DFT results

rhombohedral ordered Si0.5Ge0.25Sn0.25 in R3m, no. 160 / GFN1-xTB (tight binding) / mean atomic volume: 25 Å³/atom
ReRh2 in Cmcm, -2% biaxial strain in the (010) plane / r²SCAN / mean atomic volume: 14 Å³/atom
tetragonal Al2 As3 In1 in I-4m2, no. 119 / MACE-MPA-0 (machine-learned potential) / mean atomic volume: 25 Å³/atom
tetragonal Ir1 Pd1 Zr6 in I4/mmm, no. 139 / PET-OMat-S (machine-learned potential) / mean atomic volume: 21 Å³/atom
Au in Fm-3m, -3% uniaxial strain along [001] / HSE / mean atomic volume: 18 Å³/atom [experimental value: unstrained Au (Fm-3m): volume = 16.96 Å³/atom (diffraction)]
SnGeO4 in Pmmm, +3% uniaxial strain along [100] / GGA-PBEsol / mean atomic volume: 11 Å³/atom
rhombohedral Ba3 O1 Se4 Si1 in R3m, no. 160 / r²SCAN+D3(BJ)-ATM / mean atomic volume: 30 Å³/atom
monoclinic B2 Mg1 S3 Se1 in Cm, no. 8, +2.25% (100) biaxial strain / r²SCAN / mean atomic volume: 19 Å³/atom
trigonal Cd2 Mg1 S1 Se2 in P3m1, no. 156 / PET-OMat-S (machine-learned potential) / mean atomic volume: 22 Å³/atom
InAlSb2 in P3m1, -0.75% biaxial strain in the (0001) plane / PET-OMat-S (machine-learned potential) / mean atomic volume: 33 Å³/atom
InNbO4 in Pnc2, +1.2% biaxial strain in the (001) plane / r²SCAN+D3(BJ) / mean atomic volume: 12 Å³/atom [experimental value: unstrained InNbO4 (P2/c): volume = 11.96 Å³/atom (diffraction)]
orthorhombic Se2 Ti1 in Pbcn, no. 60, -1.6% (001) biaxial strain / rMS-RPBEl / mean atomic volume: 22 Å³/atom [experimental value: unstrained Se2 Ti1 (P-3m1): volume = 21.60 Å³/atom (diffraction)]
orthorhombic ordered KBr0.75Cl0.25 in Imm2, no. 44 / GGA-PBEsol / mean atomic volume: 42 Å³/atom
orthorhombic ordered W0.8Mo0.2 in Fmmm, no. 69, under uniaxial strain of +0.8% in the [010] direction / PET-OMAD-S (machine-learned potential) / mean atomic volume: 16 Å³/atom
tetragonal Bi1 Mn2 in P4/nmm, no. 129 / GGA-PBEsol (remark: not the ground state) / mean atomic volume: 17 Å³/atom
orthorhombic Ba1 Ga2 Se2 Te2 in Cccm, no. 66 / r²SCAN / mean atomic volume: 33 Å³/atom
orthorhombic In1 Pt2 Zn1 in Pmm2, no. 25 / HSE / mean atomic volume: 16 Å³/atom
hexagonal C2 V1 W1 in P-6, no. 174 / PET-OMat-S (machine-learned potential) / mean atomic volume: 11 Å³/atom
monoclinic Ba1 O6 Pd1 Te2 in C2/c, no. 15 / MACE-MPA-0 (machine-learned potential) / mean atomic volume: 19 Å³/atom
tetragonal Be1 Cu2 Se4 Si1 in I-42m, no. 121 / GGA-PBEsol / mean atomic volume: 19 Å³/atom
rhombohedral ordered Sn0.25Si0.75 in R-3m, no. 166 / r²SCAN+rVV10 / mean atomic volume: 23 Å³/atom
tetragonal Al1 Ga2 N3 in I-4m2, no. 119 / GGA-PBEsol / mean atomic volume: 11 Å³/atom
Cu2Sb-type MnGeAl in P4/nmm / MACE-MPA-0 (machine-learned potential) / mean atomic volume: 15 Å³/atom [experimental value: volume = 15.15 Å³/atom (diffraction)]
orthorhombic C3 Nb1 Ta2 in Amm2, no. 38 / SevenNet-l3i5 (machine-learned potential) / mean atomic volume: 12 Å³/atom